Simulation summary

## wurtzite AlAs (P63mc)
PBE+SOC results
computed smallest direct gap: 1.663 eV
measured: AlAs (F-43m): smallest direct gap = 3.02 eV (300 K)

## rock salt NaF (001), film thickness 9.4 Å
HSE06@PBE results
computed smallest direct gap: 7.657 eV
measured: bulk NaF (Fm-3m): band gap = 11.5 eV

## ScInN2 (11-20) (R-3m), film thickness 6.5 Å
r2SCAN results
computed smallest direct gap: 0.350 eV

## Cs2PdI6 (I4/mmm)
HSE06@PBE results
computed smallest direct gap: 1.493 eV

## α-Ga2O3 (0001) (R-3c), film thickness 6.7 Å
PBE results
computed smallest direct gap: 3.205 eV
measured: bulk Ga2O3 (α (corundum), R-3c): smallest direct gap = 5.3 eV

## GeSiO4 (100) (Cmmm), film thickness 12.3 Å
HSE03 results
computed smallest direct gap: 3.994 eV

## MoSeTe (P-3m1), 2D form, 4-layer stack
PBE results
computed smallest direct gap: 1.230 eV

## InGaSSe (R3m), 2D form, 2-layer stack
PBE+D3(BJ) results
computed smallest direct gap: 1.305 eV

## Sb2S3 (C2/m)
HSE03 results
computed smallest direct gap: 1.297 eV
measured: Sb2S3 (Pnma): smallest direct gap = 1.72 eV (single crystal, optical absorption)

## WSeS (C2/m)
LDA results
computed smallest direct gap: 1.358 eV
measured: WSeS (alloy, P63/mmc): optical gap = 1.77 eV (1 layer, micro-photoluminescence peak)

## Sc2InN3 (10-10) (P-3m1), film thickness 14.0 Å
HSE06 results
computed smallest direct gap: 0.915 eV

## rhombohedral WS2
LDA results
computed smallest direct gap: 2.004 eV
measured: smallest direct gap = 2.06 eV (3R, 77 K, A exciton transition energy, exciton binding not added)